Si$_{2}$GeSn in R$\bar{3}$m, Co-on-Si substitution (Co$_{\mathrm{Si}}$) (next to 3 Ge and 1 Sn), 1 in every 16 substituted by r2SCAN => density of states within about 0.4 eV of the Fermi level 0.152 states/eV per atom
L12 Pd$_{3}$Fe, Pt-on-Fe substitution (Pt$_{\mathrm{Fe}}$), 1 in every 8 substituted by LDA => density of states within about 0.4 eV of the Fermi level 1.148 states/eV per atom, spin polarisation near the Fermi level -43.08 %, net spin moment of the cell 30.28 μB, largest spin moment on one atom 3.206 μB
HfCoFeSi$_{2}$ in I$\bar{4}$m2, neutral missing Fe atom (v$_{\mathrm{Fe}}$), 25-atom supercell by PBEsol => density of states within about 0.4 eV of the Fermi level 0.616 states/eV per atom
In$_{5}$AgTe$_{8}$ in P$\bar{4}$2m, Se-on-Te substitution (Se$_{\mathrm{Te}}$) (next to 1 Ag and 2 In), 1 in every 16 substituted by DD-r²SCANH => calculated widest gap near the Fermi level 1.150 eV, calculated gap between filled and empty levels 1.150 eV [expt.: undoped In5AgTe8 (P-42m): band gap = 1.11 eV (optical)]